Simulation summary

IrO12Y6 (R-3, #148) by DFT-r2SCAN (remark: without scattering by spins) -> κ_ph,a (300 K, r2SCAN BTE) 5.01 W/(m·K), κ_L along b at 300 K (r2SCAN, phonon BTE) 5.01 W/(m·K), lattice thermal conductivity along the c axis at 300 K (BTE, r2SCAN) 6.25 W/(m·K), κ_L (avg., isotopically pure, 300 K, r2SCAN-BTE) 5.43 W/(m·K), κ_L along the highest-κ direction at 300 K (r2SCAN, BTE) 6.25 W/(m·K)
Ga2GeTe (I-42d) by DFT-HSE06 -> calculated VBM–CBM gap 1.0 eV
Y8C3N (R-3m) by optB86b-vdW -> theoretical density 4.80 g/cm3
O10Sn2Ti3 (Cmm2, #35) by r²SCAN+rVV10, without spin-orbit coupling, over all directions -> electron effective mass m* 1.15 m0
MgSb4Te7 (P-3m1, #164) by Boltzmann equation in r²SCAN+rVV10 -> off-diagonal share of the lattice thermal conductivity at 300 K from r2SCAN Boltzmann transport 15.13 %, mean relative phonon linewidth at 300 K (BTE, r2SCAN) 3.53 %, r2SCAN BTE lattice thermal conductivity at 300 K, averaged over x, y and z 1.26 W/(m·K)
As3Y4 (I-43d, #220) by r²SCAN+D4 (remark: the magnetic order is undecided) -> net spin moment 0.3 Bohr magnetons per atom
kesterite Ag2ZnGeS4 (I-4), temperature: 300 by Boltzmann equation in PET-OMAD, on a structure that the potential relaxed and DFT didn't -> κ_C/(κ_P + κ_C) at 300 K (phonon BTE, ML potential) 8.38 %, Γ_4ph/Γ_total of heat-carrying modes (300 K, BTE, ML potential) 30.5 %, phonon mean-free-path at a normalised accumulated thermal conductivity of 0.5 at 300 K (Peierls–Boltzmann equation, ML interatomic potential) 21.8 nm, lattice contribution to the a-axis thermal conductivity at 300 K (MLFF + BTE) 1.19 W/(m·K), MLIP-based phonon thermal conductivity in the b direction at 300 K from Boltzmann transport theory 1.19 W/(m·K), lattice thermal conductivity along [001] at 300 K obtained by solving the BTE with MLIP force constants 1.29 W/(m·K)
Co4MgTi3 (R-3m, #166) by DFT-r2SCAN -> mean atomic volume 13 Å³/atom
alpha-lead dioxide (Pbcn, #60) by DFT-r2SCAN -> mean atomic volume 14 Å³/atom; vs experimental value: volume = 13.49 Å³/atom (diffraction)
Al2O5V (Cmcm, #63) by derived from displacements and Berry phases for the dielectric response (r²SCAN+U) -> average polar-mode frequency ⟨ω⟩ 232 cm⁻¹
delafossite CuAlO2 (R-3m), (01-12) surface by DFT-r2SCAN -> surface formation energy 1.1 J m⁻²
Ga2P4Sr3 (Pnnm, #58), bands: hse06, direction: fastest, kelvin: 600, field: 100, length: 50 by ensemble Monte Carlo (on r²SCAN's valleys corrected by HSE06) -> v_drift (electrons, F = 100 kV/cm, T = 600 K) 1.07 10⁷ cm/s, average energy per electron at 600 K in an electric field of 100 kV/cm 0.234 eV, average electron velocity over the first 50 nm at 100 kV/cm and 600 K 1.11 10⁷ cm/s, longitudinal electron mobility (∥ E, Monte Carlo, 600 K) 130 cm²/(V s)
BiAl(BO3)2 (R-3) by DFT-r2SCAN (remark: without LO-TO splitting) -> highest optical phonon frequency at Γ 1264 cm⁻¹
Nb2Te9 (P-1, #2), temperature: 300, bands: hse06, carriers: holes, doping: 19 by strained cells' levels (r²SCAN, without spin-orbit coupling) -> deformation potential E_def of the valence band 0.4 eV
Ca2LaO6Ru (Pc, #7) by DFT-r2SCAN -> minimum optical phonon frequency at q = 0 86 cm⁻¹
ordered BiSbTe1.5Se1.5 (R3m, #160) by strained cells' stresses (r²SCAN+rVV10) -> longitudinal elastic constant supplied to AMSET 59 GPa
C4I15La10 (10-1) surface (P-1, #2) by r²SCAN+rVV10 -> surface formation energy 0.3 J m⁻²
CdAl4As4S (Imm2), temperature: 300 by DFT-r2SCAN -> lattice thermal conductivity along the c axis at 300 K (BTE, r2SCAN) 13.98 W/(m·K)
CoNd5Te2 (I4/mcm, #140) by DFT-r2SCAN (remark: 4f moments left out) -> net spin moment 0.4 Bohr magnetons per atom
NbNiO6Sr2 (I4/m, #87) by DFT-r2SCAN -> theoretical density 5.86 g/cm3, energy relative to competing phases 4 meV per atom, E_coh per atom 5.84 eV atom⁻¹, DOS(E_F) 0.10 per eV per atom
AgTe2Tl3 (P2_1/c, #14) by AMSET without the carriers' screening of phonons (r²SCAN's bands fitted to HSE06's, with spin-orbit coupling) -> μ_n at 300 K from AMSET 276 cm²/(V s), AMSET power factor at 300 K and optimal electron doping 18.9 μW/(cm K²), thermoelectric power from AMSET for 10¹⁹ electrons/cm³ at 300 K -146 μV/K, ZT at optimal n-type doping (T = 300 K, assumed κ_L) 0.26, AMSET electron mobility along the second-best axis at 300 K 275 cm²/(V s), inverse electron lifetime due to polar phonons in the impurity-free crystal at 300 K 36.2 per ps
ScTaRu2 (Fm-3m) by DFT-PBEsol -> net spin moment 0.0 Bohr magnetons per atom
Al7Ca4Cr2O24SiY2 (P1, #1) by r²SCAN+U -> mean atomic volume 11 Å³/atom
N8Ti3Y5 (R-3m, #166) by DFT-r2SCAN -> electrical resistivity of a square nanowire 8 nm wide at 300 K (r2SCAN, with any SOC correction) 57.0 μΩ·cm, r2SCAN Drude scattering time τ of electrons at 300 K, including any SOC correction 5.2 fs, phonon-limited resistivity at 77 K from the Ziman formula (r2SCAN, including any spin-orbit correction) 5.61 μΩ·cm, r2SCAN plasma energy including any spin-orbit correction 4.77 eV, phonon-limited TCR at 300 K (r2SCAN, including any SOC correction) 0.401 % per K, maximum-to-minimum directional resistivity ratio from r2SCAN with any spin-orbit coupling correction 1.15